{"compound": "β-ZrSi", "space_group": "Cmcm, No. 63", "method": "optPBE-vdW", "volume per atom [Å3/atom]": 17.9, "lab value": "volume = 17.49 Å³/atom (diffraction)"}
{"compound": "Mn3ReGa4Si4", "space_group": "I4mm, No. 107", "method": "PET-OMat-S (machine-learned potential)", "volume per atom [Å3/atom]": 12.9}
{"compound": "Ba2IrNiO6", "space_group": "Fm-3m, No. 225", "system": "biaxial ε_∥ = +2%, (001) plane", "method": "PET-OMat-S (machine-learned potential)", "volume per atom [Å3/atom]": 13.9}
{"compound": "Zr6IrPd", "space_group": "I4/mmm, No. 139", "method": "DFT-r2SCAN", "volume per atom [Å3/atom]": 20.5}